Simulation summary

formula & symmetry & system & experiment & theory & remark & calculated energy gap [eV] \\
\hline
KFeO6Br & P312 & P = 5 GPa & - & SCAN+rVV10 & - & 0.70 \\
NiRhTe & F-43m & - & - & PBEsol & - & 0.00 \\
Cs2PbCl5Br & I4mm & - & - & HSE06 & - & 2.42 \\
bromoform (CHBr3) & P63 & P = 4.5 GPa & - & rVV10 & - & 2.96 \\
Ta2SnS4Te2 & P3m1 & - & - & rev-vdW-DF2 & - & 0.00 \\
Ag2GeS3 & Cmc21 & biaxially strained by +2.4% in the (100) plane, cell otherwise fixed & unstrained Ag2GeS3 (Cmc21): band gap 1.98 eV (optical absorption edge) & GW (G0W0@r2SCAN) & - & 1.51 \\
Fe3Ir2PdNi6 & Pmm2 & in the Fe3Co2PdNi6 lattice & - & HSE12s & doubtful: it relaxed to a cell whose proportions differ from the given one's by over 8% & 0.00 \\
Sc2MnZn & Cmmm & spins parallel & - & PBEsol & - & 0.00 \\
Ti2Co2Al & Immm & - & - & HSE06 & - & 0.00 \\
La4Ti3O12 & R-3 & +3.6% shear strain between [11-20] and [1-100] & unstrained La4Ti3O12 (R-3): band gap 3.95 eV (powder, diffuse reflectance onset) & r2SCAN & - & 3.33 \\
Ca2Ir4InGe3 & P-4m2 & - & - & HISS & - & 0.00 \\
CuAuInAlTe4 & I-4 & ε_biax = -0.8% in the (110) plane & - & HSE06 & - & 0.77 \\